Within r2SCAN+rVV10, a nanosheet of Zr2Sn3S7Se3 [Cm, monoclinic] (1 layer) (remark: doubtful: it includes the strain energy of another functional's geometry) is found to have an E_form of -0.9 eV per atom. Within r2SCAN+D3(BJ), a nanosheet of Ag2RuBr6 [R-3, rhombohedral] (1 layer) is found to have an E_form of -0.5 eV per atom. Within DFT-r2SCAN, Ca2LaAu2 [P4/mbm, tetragonal] is found to have an E_form of -0.7 eV per atom. MoReS2Se2 [Pm] was studied in r2SCAN+D3(BJ), where its E_form equals -0.6 eV per atom. Na2ThAs2 [P-3m1, trigonal] was studied in MACE-MPA-0 (machine-learned potential), where its E_form equals -0.8 eV per atom. K2HgTe2 [C2/m, monoclinic] was studied in MS-PBEl (remark: doubtful: it includes the strain energy of another functional's geometry), where its E_form equals -0.8 eV per atom. Within r2SCAN+SOC, Zr2V3Ir [P6_3/mmc, hexagonal] (remark: doubtful: it includes the strain energy of another functional's geometry) is found to have an E_form of -0.5 eV per atom. Sc5Co2In4 [Pbam] was studied in r2SCAN+rVV10, where its E_form equals -0.5 eV per atom. Within PBEsol+D3(BJ), Ca3N2 [C2/m] (remark: doubtful: it includes the strain energy of another functional's geometry) is found to have an E_form of -1.2 eV per atom. When Ca3N2 (Ia-3) is measured, the formation enthalpy is -431 kJ/mol (298 K, Barin thermochemical tables). Within PBEsol+D3, InAlS3 [Cmc2_1, orthorhombic] (remark: doubtful: it includes the strain energy of another functional's geometry) is found to have an E_form of -0.9 eV per atom. Within BEEF-vdW, In4SnTe5 [I4/mmm] (remark: doubtful: it includes the strain energy of another functional's geometry) is found to have an E_form of -0.3 eV per atom. Within DFT-r2SCAN, MnVB6 [Cm] is found to have an E_form of -0.3 eV per atom. Al5Sb3Se3 [Pmm2, orthorhombic] was studied in MS0 (remark: doubtful: it includes the strain energy of another functional's geometry), where its E_form equals -0.5 eV per atom. Within r2SCAN-L, Ga2BAs2Sb [Imm2] (remark: doubtful: it includes the strain energy of another functional's geometry) is found to have an E_form of -0.1 eV per atom. CoSeBr [Pmmn] was studied in r2SCAN+rVV10, where its E_form equals -0.5 eV per atom. Within SCAN, BePb3S4 [P-43m, cubic] is found to have an E_form of -0.5 eV per atom. Within DFT-HSE06, CuInTeS [P1, triclinic] is found to have an E_form of -0.5 eV per atom. ordered Sr0.5Ca1.5RhAgN [Fmmm, orthorhombic] was studied in DFT-PBEsol, where its E_form equals -0.6 eV per atom. Within r2SCAN+D3(BJ)-ATM, Mg2Sn5 [P4/mbm] (remark: doubtful: it includes the strain energy of another functional's geometry) is found to have an E_form of 0.0 eV per atom. Within DFT-PBEsol, chalcopyrite CdSnP2 [I-42d] is found to have an E_form of -0.1 eV per atom. In the lab, CdSnP2 (I-42d) shows a formation enthalpy of -89.8 kJ/mol. ordered FeCo2Si1.5Ge0.5 [Pmm2, orthorhombic] was studied in OFR2 (remark: doubtful: it includes the strain energy of another functional's geometry), where its E_form equals -0.3 eV per atom. Zr2Pt2TeS2Se5 [Pm] was studied in MS0 (remark: doubtful: it includes the strain energy of another functional's geometry), where its E_form equals -0.8 eV per atom. Ge3N4 [P31c] was studied in DFT-r2SCAN, where its E_form equals -0.2 eV per atom. As measured, Ge3N4 (phase not stated) has a formation enthalpy of -15.1 kcal/mol (298 K). Na2TeF6 [P312] was studied in SevenNet-l3i5 (machine-learned potential), where its E_form equals -2.5 eV per atom. ordered PbCd0.5Hg0.5Sn2Se4 [P2/m, monoclinic] was studied in DFT-r2SCAN, where its E_form equals -0.5 eV per atom. Ti2W2AlC3 [P-6m2, hexagonal] was studied in r2SCAN+SOC (remark: doubtful: it includes the strain energy of another functional's geometry), where its E_form equals -0.4 eV per atom. Within DFT-PBEsol, RhNi4 [I4/m] is found to have an E_form of 0.0 eV per atom. ordered W0.5Mo0.5STe [P2/m, monoclinic] was studied in optB88-vdW (remark: doubtful: it includes the strain energy of another functional's geometry), where its E_form equals -0.4 eV per atom. Within DFT (LDA), a sheet of Zr2Sn3S5Se5 [Cm] (1 layer) (remark: doubtful: it includes the strain energy of another functional's geometry) is found to have an E_form of -0.8 eV per atom. A nanosheet of HfZr2STe5 [Cm, monoclinic] (1 layer) was studied in rev-vdW-DF2, where its E_form equals -0.9 eV per atom. ordered In0.25Ga0.25Al0.5P0.5As0.5 [Cm, monoclinic] was studied in DFT-PBEsol, where its E_form equals -0.4 eV per atom. Within optPBE-vdW, a sheet of TaSnSSe3 [Pm] (1 layer) is found to have an E_form of -0.5 eV per atom.